hybrid DFT (HSE06) predicts that normal spinel MgAl2O4 (temperature: 300) has a highest principal lattice thermal conductivity at 300 K from the Peierls–Boltzmann equation with the HSE06 hybrid functional of 36.16 W/m·K, a mean phonon thermal conductivity κph at 300 K for isotopically pure material (Boltzmann transport, HSE06) of 36.59 W/m·K, a Γ_4ph/Γ_total of heat-carrying modes (300 K, BTE, HSE06) of 3.0 %, a mean free path above which phonons carry half of the heat at 300 K (Boltzmann transport, HSE06) of 88.3 nm, an a-axis lattice thermal conductivity at 300 K (BTE, HSE06) of 36.16 W/m·K and a HSE06 phonon thermal conductivity in the b direction at 300 K from Boltzmann transport theory of 36.16 W/m·K. When MgAl2O4 (Fd-3m) is measured, the thermal conductivity is 15.1 W/(m K) (spinel, ceramic).
DFT (r2SCAN) gives BaMgZn2 (space group Pnma, #62) a magnetization M of 0.00 μB per atom.
r2SCAN+DMFT at 600 K with a fixed double counting, paramagnetic, with an assumed rate for phonons predicts that DyFe2Si2 (space group I4/mmm, #139) has a DMFT resistivity at 600 K of 101 μΩ cm.
phonons at Γ and the response to a field (r2SCAN) gives ScGa(BO3)2 (space group R-3, #148) a DC dielectric constant specified in the AMSET settings of 11.7 and an effective energy of the polar optical phonons of 74 meV.
Boltzmann equation in r2SCAN+U+rVV10 predicts that Li3Mn2Cl8 (space group P2/c, #13) (temperature: 300) has a mean relative phonon linewidth at 300 K (BTE, r2SCAN+U) of 7.05 % and an off-diagonal share of the phonon thermal conductivity at 300 K in an r2SCAN+U BTE calculation of 29.72 %.
r2SCAN+U with independent particles and r2SCAN+U's gap, at long wavelengths gives popovite (Cu5O2(AsO4)2) a Δn(ω→0) in the IPA of 0.202 and a zero-frequency IPA refractive index n(0) of 2.13.
r2SCAN+rVV10 predicts that the (101) surface plane of Gd2ReC2 (space group Pnma, #62) has a work function of 3.26 eV.
r2SCAN+U gives CuV2O6 (space group P-1, #2) (remark: the magnetic order is undecided) a largest site-resolved magnetic moment of 0.65 μ_B, a μ_0M_s of 0.00 T and an energy gain of the FM state over the most stable alternative spin configuration of 0.0 meV per magnetic atom. In the lab, CuV2O6 (P-1) shows an ordered moment of 0.72 μB (triclinic, for Cu, 0 K, powder neutron diffraction with NMR extrapolation).
DFT (r2SCAN) predicts that delafossite AgInO2 (space group R-3m) has a magnetization M of 0.00 μB per atom.
DFT (r2SCAN) predicts that CaZn2F6 (space group P-31m, #162) has a r2SCAN Boltzmann-transport lattice thermal conductivity κl along the best-conducting direction at 300 K of 5.65 W/m·K.
DFT (r2SCAN) gives CaAlTaO5 (space group C2/c) a ΔEf of -3.32 eV/atom.
HSE06 with spin-orbit coupling, on the junction's k-mesh gives KMgP (space group P4/nmm, #129) a calculated Eg of the junction material (with SOC) of 2.48 eV.